DFT results

OFR2 predicts that PbSrP (space group P4/nmm, No. 129) has an electronic DOS in a window of about ±0.2 eV centered on the Fermi energy of 0.263 states/eV per atom.

HISS+SOC gives In3Te4 (space group R-3m, No. 166) (+1.5% uniaxial deformation along [1-100], cell otherwise fixed) a computed energy band gap of 0.0 eV.

PET-OMAD-S (machine-learned potential) predicts that In4Te3 (space group R-3m, No. 166) (remark: without LO-TO splitting) has an ω_max(Γ) of 125 1/cm.

HISS predicts that AgCuAsO4 (space group I-4) (+4.5% shear strain between [100] and [001]) has a computed energy band gap of 3.9 eV.

DFT-r2SCAN predicts that B3P2Sb (space group P-4m2, No. 115) (remark: without LO-TO splitting) has an ω_max(Γ) of 760 1/cm.

HLE16 gives SiC2N4 (space group Pn-3m) (at 3 GPa) an average ε∞ of 2.336, a zero-frequency electronic refractive index (directional average) of 1.528 and a Δn (ne − no) of 0.000.

GFN1-xTB (tight binding) gives NaAg4Cl5 (space group I4/mmm) a volume of 21 Å^3/atom.

DFT-PBEsol predicts that Ga2PtNi3Ca4 (space group Cm, No. 8) has a ΔHf of -0.5 eV atom⁻¹.

DFT-HSE06 gives anatase-type ZrO2 (space group I41/amd, No. 141) (under 4 GPa pressure) a computed minimum direct energy gap of 5.874 eV. Experimentally, ZrO2 (monoclinic, P21/c) at ambient pressure has a smallest direct gap of 5.3 eV (electron energy loss spectroscopy).

DFT-r2SCAN predicts that Al2B2AsBi3 (space group C2, No. 5) has a minimum optical phonon frequency ω_min at the Γ point (imaginary modes negative) of 63.54 1/cm.

DFT-PBEsol predicts that RbCs3Br4 (space group Cmmm, No. 65) (+3% uniaxial deformation along [001], cell otherwise fixed) has an energy difference ΔE with respect to the unstrained lattice of 2.419 meV atom⁻¹ and an applied uniaxial stress (σ > 0 for tension) of 0.558 GPa.

DFT-r2SCAN predicts that LaBN2 (space group R-3m, No. 166) (ε_biax = -2.25% in the (10-10) plane) has a strain along the (10-10) plane normal of 2.003 %.